Calculations on ZrMoCS (P-6m2, no. 187) with MACE-MPA-0 (machine-learned potential) yield an elastic constant C44 of 66.15 GPa.

Calculations on Cr6PSb5 (R32) with SevenNet-l3i5 (machine-learned potential) yield an elastic constant C44 of 53.71 GPa.

With PET-OMAD-S (machine-learned potential), we obtain for GaBP2 (R3m, no. 160) an elastic constant C44 of 58.93 GPa.

Calculations on Zn7S2Se5 (R3m, no. 160) with Stillinger-Weber (force field) yield an elastic constant C44 of 28.22 GPa, a Poisson's ratio (Hill average) of 0.322, a longitudinal speed of sound in a polycrystal of 4.789 km/s, a transverse speed of sound in a polycrystal of 2.453 km/s and an elastic Debye temperature of 292.3 K.

With PET-OMat-S (machine-learned potential), we obtain for InGa2P3 (P63mc, no. 186) (same cell size and shape as InGa2As3) an elastic constant C44 of 31.82 GPa, a Poisson's ratio (Hill average) of 0.117, a longitudinal speed of sound in a polycrystal of 4.690 km/s, a transverse speed of sound in a polycrystal of 3.088 km/s and an elastic Debye temperature of 340.8 K.

Calculations on CuSbPBr (P3m1) with MACE-MPA-0+D3(BJ) (machine-learned potential) yield an elastic constant C44 of 13.77 GPa and a Poisson's ratio (Hill average) of 0.358.

Calculations on magnesium oxide (MgO) (P42/mnm, no. 136) with PET-MAD-S 1.6 (machine-learned potential) yield an elastic constant C44 of 46.46 GPa and a Poisson's ratio (Hill average) of 0.336. In the lab, MgO (Fm-3m) shows a Poisson's ratio of 0.18 (295 K, Voigt-Reuss-Hill average of measured elastic constants).

Calculations on TiCrC2 (R-3m, no. 166) with PET-OMat-S (machine-learned potential) yield an elastic constant C44 of 184.3 GPa.

Calculations on Mn2ZnTe3 (P-3m1, no. 164) with MACE-MPA-0 (machine-learned potential) yield an elastic constant C44 of 26.19 GPa.

With DFT (LDA), we obtain for Cu (Fm-3m) an elastic constant C44 of 98.41 GPa. In the lab, it shows a C44 of 75.3 GPa (cubic, single crystal, 298 K, adiabatic).

With DFT (LDA), we obtain for Sn2SSe (R-3m) an elastic constant C44 of 55.13 GPa, a Poisson's ratio (Hill average) of 0.262, a longitudinal speed of sound in a polycrystal of 4.259 km/s, a transverse speed of sound in a polycrystal of 2.418 km/s and an elastic Debye temperature of 276.1 K.

Calculations on ZrSe2 (P-3m1) with DFT (LDA) yield an elastic constant C44 of 13.60 GPa and a Poisson's ratio (Hill average) of 0.207.

Calculations on B2 LuAu (Pm-3m) (on the lattice of YAu) with DFT (PBEsol) yield an elastic constant C44 of 36.84 GPa, a Poisson's ratio (Hill average) of 0.311, a longitudinal speed of sound in a polycrystal of 3.030 km/s, a transverse speed of sound in a polycrystal of 1.587 km/s and an elastic Debye temperature of 187.6 K.

With PET-OMat-S (machine-learned potential), we obtain for MnCdZn2O4 (P3m1) an elastic constant C44 of 27.81 GPa, a Poisson's ratio (Hill average) of 0.366, a longitudinal speed of sound in a polycrystal of 5.297 km/s, a transverse speed of sound in a polycrystal of 2.436 km/s and an elastic Debye temperature of 339.3 K.

Calculations on Ta2CS (R-3m, no. 166) with PET-OMAD-S (machine-learned potential) yield an elastic constant C44 of 66.14 GPa, a Poisson's ratio (Hill average) of 0.349, a longitudinal speed of sound in a polycrystal of 4.840 km/s, a transverse speed of sound in a polycrystal of 2.329 km/s and an elastic Debye temperature of 327.8 K.

Calculations on TiNbN2 (P-6m2) with SevenNet-l3i5 (machine-learned potential) yield an elastic constant C44 of 85.34 GPa, a Poisson's ratio (Hill average) of 0.314, a longitudinal speed of sound in a polycrystal of 8.146 km/s, a transverse speed of sound in a polycrystal of 4.246 km/s and an elastic Debye temperature of 647.7 K.